{"formula": "B2 rhodium aluminide", "case": "P = 3 GPa", "xc": "PBEsol", "ρ(300 K) [μΩ-cm]": 4.1}
{"formula": "wurtzite zinc monosulfide", "sg": "P6_3mc", "case": "P = 4 GPa", "experimental value": "ZnS (2H, P63mc) at ambient pressure: band gap 3.91 eV (2 K, gap at Gamma)", "xc": "PBEsol", "theoretical band gap [eV]": 2.36}
{"formula": "α-calcium metal", "case": "biaxially strained by -1% in the (111) plane", "experimental value": "unstrained Ca (Fm-3m): volume 43.93 Å³/atom (298 K, diffraction)", "xc": "PBE", "atomic volume [Å^3/atom]": 39.5}
{"formula": "rocksalt scandium monoantimonide", "sg": "Fm-3m", "xc": "PBEsol", "θ_D from the mean sound velocity [K]": 292.2}
{"formula": "L12 TiRh3", "xc": "PBEsol", "remark": "without LO-TO splitting", "maximum zone-center phonon frequency (no LO-TO splitting) [1/cm]": 225}
{"formula": "Cu2MoRu", "sg": "P4/mmm", "xc": "PBEsol", "ρ(300 K) [μΩ-cm]": 16.0}
{"formula": "rock-salt CaSe", "sg": "Fm-3m", "xc": "WC", "reciprocal of the direction-averaged inverse hole effective mass [m₀]": 0.379}
{"formula": "hexagonal close-packed elemental ruthenium", "case": "P = 4.5 GPa", "experimental value": "Ru (P63/mmc) at ambient pressure: C11 576.3 GPa, C12 188 GPa; Ru (hcp, P63/mmc) at ambient pressure: shear modulus 173 GPa, Young's modulus 432 GPa", "xc": "PBEsol", "average DOS within approximately ±0.2 eV of the Fermi level [states/eV per atom]": 0.748, "⟨v_F⟩ [10⁵ m/s]": 7.111, "VRH shear modulus G [GPa]": 223.8, "VRH Young's modulus [GPa]": 558.9, "c11 [GPa]": 661.5, "c12 [GPa]": 224.9}
{"formula": "WTaC2", "sg": "Imm2", "xc": "PBE", "E_f [eV/atom]": -0.22}
{"formula": "B1 lanthanum monosulphide", "case": "biaxially strained by +1% in the (001) plane", "experimental value": "unstrained LaS (cubic, Fm-3m): density 5.61 g/cm³ (298 K)", "xc": "PBEsol", "volumetric mass density [g/cm³]": 5.700, "average nearest-neighbor distance [angstrom]": 2.897, "minimum distance from S to its nearest neighbors [angstrom]": 2.897, "largest S–ligand distance in the first coordination shell [angstrom]": 2.932, "strain along the (001) plane normal [%]": -0.207}
{"formula": "Bi2O2Se (bismuth oxyselenide)", "sg": "I4/mmm", "case": "biaxially strained by +1.5% in the (001) plane", "xc": "PET-OMAD-S (machine-learned potential)", "strain energy E_s [meV/atom]": 6.679, "average in-plane stress (tensile positive) [GPa]": 3.593}
{"formula": "ScAuC", "sg": "P6_3mc", "xc": "PET-OMat-S (machine-learned potential)", "c11 [GPa]": 145.8, "c12 [GPa]": 147.1, "c13 [GPa]": 74.70, "c33 [GPa]": 121.8, "c44 [GPa]": 55.28}